Simulation summary

rock-salt TaC in Fm-3m; PBEsol; volume per atom 11.0 Å³/atom; vs measured: volume 11.04 Å³/atom (diffraction)
IrCo3Si4 in No. 146, -1% uniaxial strain along [0001]; rVV10; volume per atom 11.7 Å³/atom
Mg10ZnPb in No. 189; PBEsol; volume per atom 22.1 Å³/atom
CoNiCu in No. 156; PET-OMat-S (machine-learned potential); volume per atom 11.1 Å³/atom
trigonal GST; LDA; volume per atom 28.8 Å³/atom
Cu2PbPAs in No. 99, at 4 GPa; PET-OMat-S (machine-learned potential); volume per atom 19.9 Å³/atom
ZrSn3O8 in No. 115; rigid-ion Morse (force field); volume per atom 13.5 Å³/atom
RuNiAl2 in No. 123; MACE-MPA-0 (machine-learned potential); volume per atom 12.9 Å³/atom
NaLaSn2O6 in No. 225, at 2.5 GPa; LDA; volume per atom 12.6 Å³/atom
CuAl3 in No. 139; PBEsol; volume per atom 14.8 Å³/atom
AgAl5S8 in F-43m, at 12 GPa; PBE+D3(BJ); volume per atom 16.4 Å³/atom
ordered ZnSn0.5Si0.5O3 in No. 146, +2.4% biaxial strain in the (0001) plane; PET-MAD-S 1.6 (machine-learned potential); volume per atom 10.5 Å³/atom
FeCrSi2 in No. 4, -1.5% uniaxial strain along [100]; SevenNet-l3i5 (machine-learned potential); volume per atom 11.6 Å³/atom
PtNi3SiGe3 in No. 6, -3% biaxial strain in the (001) plane; MACE-MPA-0 (machine-learned potential); volume per atom 13.8 Å³/atom
w-BN in P63mc, +2% biaxial strain in the (10-10) plane; PET-OMat-S (machine-learned potential); volume per atom 6.2 Å³/atom; vs measured: unstrained BN (F-43m): volume 5.91 Å³/atom (diffraction)
TaNbN2 in Cm; PBE; volume per atom 10.9 Å³/atom